How well do first-principles methods describe Sc5Co4Si10 (P4/mbm)?

Band gap: calculated: DFT-r2SCAN 0.00 eV | lab: 0 eV (tP38 (Co4Sc5Si10 type), a metal, no gap)
Volume: calculated: DFT-r2SCAN 14.7 Å³/atom | lab: 14.94 Å³/atom (diffraction)
Superconducting temperature: calculated: PBEsol, by Allen and Dynes formula 2.7 K; DFT-PBEsol 2.3 K; PBEsol, by McMillan's formula 2.6 K | lab: 5 K (tP38 (Co4Sc5Si10 type))